First-principles data

Task: estimate the RPA on RPBE's orbitals, for r²SCAN's lowest face result for tetragonal NTaZr in P4/nmm, No. 129.
Answer: surface energy in the random phase approximation 2.09 J/m^2

Q: What does r²SCAN+rVV10 give for rhombohedral Al3Fe8 in R-3m, No. 166?
A: The formation energy from the elements is -0.14 eV atom⁻¹.

Task: estimate the r²SCAN+rVV10 result for a monoclinic CdCu2GeS2Te2(001) slab in C2, No. 5.
Answer: surface energy σ 0.53 J/m^2

Task: estimate the r2SCAN meta-GGA result for monoclinic Mg2O5Te in C2/c, No. 15.
Answer: formation energy from the elements -2.15 eV atom⁻¹

Q: What does r2SCAN meta-GGA give for orthorhombic HfNTi2 in C222_1, No. 20?
A: The magnetic moment is 0.00 μB/atom.

Task: estimate the r²SCAN+rVV10 result for CaY2Pd2 in R-3 (no spin).
Answer: volume 24.3 Å^3/atom

Q: What does r2SCAN meta-GGA give for a hexagonal CEr5Ge3(0001) slab in P6_3/mcm, No. 193?
A: The electron work function is 2.66 eV.

Task: estimate the r²SCAN+rVV10 result for rhombohedral Al3Se4 in R-3m, No. 166.
Answer: elastic shear modulus 23 GPa and Young's modulus 59 GPa

Task: estimate the r2SCAN meta-GGA result for an orthorhombic Co2Er2Sn(111) slab in Cmmm, No. 65.
Answer: electron work function 3.96 eV

Task: estimate the r2SCAN meta-GGA result for a tetragonal Ga2Zr3(101) slab in P4/mbm, No. 127.
Answer: surface energy σ 1.98 J/m^2

Task: estimate the r²SCAN+U result for triclinic Cu7FeO48Y24 in P-1, No. 2.
Answer: elastic shear modulus 68 GPa and Young's modulus 178 GPa

Q: What does the study of a molecule's splitting in DFT (r²SCAN, on a path from the gas that only a learned potential relaxed) give for a rhombohedral Hf4N3(10-11) slab in R3m, No. 160 (remark: on the first side of (10−11))?
A: The energy barrier for dissociating gaseous H2 on the surface (r²SCAN) is 0 eV.

Q: What does HSE06 hybrid DFT give for hexagonal LuN3Zn3 in P6_3/mmc, No. 194?
A: The theoretical bandgap energy is 1.70 eV.

Task: estimate the r2SCAN meta-GGA result for hexagonal Sb3Sc5 in P6_3/mcm, No. 193.
Answer: average energy of a set of vacancies 1.15 eV

Q: What does r2SCAN meta-GGA give for a melilite-type Ca2MgO7Si2(111) slab?
A: The surface energy σ is 1.14 J/m^2.

Task: estimate the r2SCAN meta-GGA result for triclinic O7Sb2Sr2 in P-1, No. 2.
Answer: D_calc 4.98 g/cm³, energy relative to the most stable decomposition products 201 meV/atom and cohesive energy 4.73 eV atom⁻¹

Q: What does DFT (PBEsol) give for TaOs2 in I41/amd?
A: The D_calc is 20.57 g/cm³, the energy relative to the most stable decomposition products is 14 meV/atom and the density of states at the Fermi level is 0.72 per eV per atom.

Task: estimate the r2SCAN meta-GGA result for the (01-11) surface of MnFe4Ga in P3m1.
Answer: surface energy σ 1.91 J/m^2

Q: What does r2SCAN meta-GGA give for interstitial B in MnFe7 in I4/mmm?
A: The E_bind (single B interstitial) is -0.44 eV, the ΔV_rel(B_i) is 5.9 Å³ and the ΔM_tot of the cell on adding one B atom is -1.65 Bohr magnetons.

Q: What does r2SCAN meta-GGA give for orthorhombic Al2O4Pb in Ama2, No. 40?
A: The O vacancy formation energy E_vac at the surface is 4.62 eV.

Q: What does r²SCAN+rVV10 give for orthorhombic Ba3O7Sr4 in Immm, No. 71?
A: The elastic shear modulus is 47 GPa and the Young's modulus is 120 GPa.

Task: estimate the r2SCAN meta-GGA result for triclinic Al7O32PdRu8 in P-1, No. 2.
Answer: elastic shear modulus 111 GPa and Young's modulus 287 GPa

Q: What does DFT (PBEsol) give for the dilute limit of Cu doping in hexagonal AlC2Nb3 in P6_3/mmc, No. 194?
A: The solution energy of Cu on the Al site is 0.64 eV, the enthalpy of solution of Cu substituting for Al at the solubility limit is 0.88 eV and the volume change per Cu atom substituting for Al is -0.5 Å³.

Q: What does r²SCAN+rVV10 give for rhombohedral Si3Te4 in R-3m, No. 166?
A: The formation energy from the elements is 0.10 eV atom⁻¹.

Q: What does r²SCAN+U give for LiBa2ScO4 in P4/mmm?
A: The formation energy from the elements is -3.00 eV atom⁻¹.

Q: What does r2SCAN meta-GGA give for rhombohedral B2LaPt6 in R-3m, No. 166?
A: The K_0 is 192 GPa.

Q: What does r2SCAN meta-GGA give for a tetragonal NV8(210) slab in P4_2/mnm, No. 136?
A: The surface energy σ is 2.89 J/m^2.

Q: What does RPBE give for a cubic Mn3O8Zn2(110) slab in P4_332, No. 212 (slab: large)?
A: The H adsorption energy (RPBE) is -0.69 eV.

Task: estimate the r2SCAN meta-GGA result for trigonal F6NbRb2 in P-3m1, No. 164.
Answer: max. atomic moment 0.48 Bohr magnetons, saturation magnetic polarisation J_s 0.00 T and energetic preference for ferromagnetism over the lowest-lying alternative ordering -2 meV per magnetic atom

Q: What does r2SCAN meta-GGA give for a tetragonal In4La9(210) slab in I4/m, No. 87?
A: The surface energy σ is 0.87 J/m^2.

Q: What does an estimate of Ce³⁺'s light (r²SCAN+U ΔSCF and a learned potential's force constants, scaled to measurement) give for scheelite O4SrW?
A: The estimated E_em (Ce³⁺, 5d→4f) is 3.47 eV.

Q: What does r²SCAN+U ΔSCF, scaled to measurement give for orthorhombic AlLaO4Sr in P2_12_12_1, No. 19?
A: The estimated position of the lowest-energy 4f–5d absorption of trivalent cerium is 3.49 eV.